DFT results

[DFT-PBE] Sr2ZrVO6 (P4/mmm) (remark: doubtful: it includes the strain energy of another functional's geometry): formation energy = -2.94 eV/atom
[DFT-r2SCAN] Fe₃In₂ (R3̄m): density of states within about 0.2 eV of the Fermi level = 0.781 states/eV per atom, spin polarisation near the Fermi level = -55.91 %, largest spin moment on one atom = 2.499 μB
[DFT-PBE] rhodium ditelluride (Pnnm), uniaxial strain ∥ [010]: +0.5%: volume = 25.2 Å³/atom [lab value: unstrained RhTe2 (Pa-3): volume 22.27 Å³/atom (diffraction)]
[DFT-PBEsol] zinc telluride (P6₃mc), -1% (0001) biaxial strain: lattice constant a = 4.248 Å, lattice constant c = 21.18 Å, density = 5.808 g/cm³, mean distance to the nearest neighbour = 2.614 Å, shortest distance from Zn to its first shell of neighbours = 2.614 Å, longest distance from Zn to its first shell of neighbours = 2.631 Å [lab value: unstrained ZnTe (cubic, F-43m): density 5.72 g/cm³ (298 K)]
[DFT (LDA)] ScBP₂ (Cm) (remark: doubtful: it includes the strain energy of another functional's geometry): formation energy = -0.61 eV/atom
[MACE-MPA-0 (machine-learned potential)] NbTi3O8 (P2/m), +2% biaxial strain in the (010) plane, other dimensions held: energy relative to the unstrained cell = 9.291 meV/atom, mean in-plane stress, positive in tension = 5.957 GPa
[DFT-r2SCAN] Ti3C2Ge (P63/mmc), -3% uniaxial strain along [1-100]: density of states within about 0.4 eV of the Fermi level = 0.300 states/eV per atom
[DFT-PBEsol] ordered Sn₀.₅Si₀.₅O₂ (C2/m): lattice constant a = 12.12 Å, lattice constant b = 5.805 Å, lattice constant c = 8.132 Å, density = 3.039 g/cm³, mean distance to the nearest neighbour = 1.696 Å, β of the conventional cell = 126.4 °
[LAK] Ba₂ScTaO₆ (Pmm2), -2% (010) biaxial strain (remark: doubtful): electron effective mass = 0.47 m_e
[DFT-r2SCAN] Ga2NP (P-3m1): density of states within about 0.2 eV of the Fermi level = 0.311 states/eV per atom, mean Fermi velocity = 9.449 10⁵ m/s
[MACE-MPA-0 (machine-learned potential)] TiVO₄ (Cmmm), +0.8% (100) biaxial strain: energy relative to the unstrained cell = 2.024 meV/atom, mean in-plane stress, positive in tension = 3.774 GPa
[SevenNet-l3i5 (machine-learned potential)] Ce₃ZrO₈ (C2/m), 10 GPa: volume = 12.4 Å³/atom
[PBE+D3(BJ)] tsumoite (bismuth monotelluride): elastic constant C44 = 39.25 GPa, Poisson's ratio (Hill average) = 0.248
[PET-OMat-S (machine-learned potential)] Ir₂Pt₂GeSi₃ (Pm), +1% (001) biaxial strain: volume = 15.4 Å³/atom
[DFT-PBE] PtNiAlAs (Pmn21): formation energy = -0.50 eV/atom
[HSE06@PBE] Be2ZnF6 (C222): calculated band gap = 8.40 eV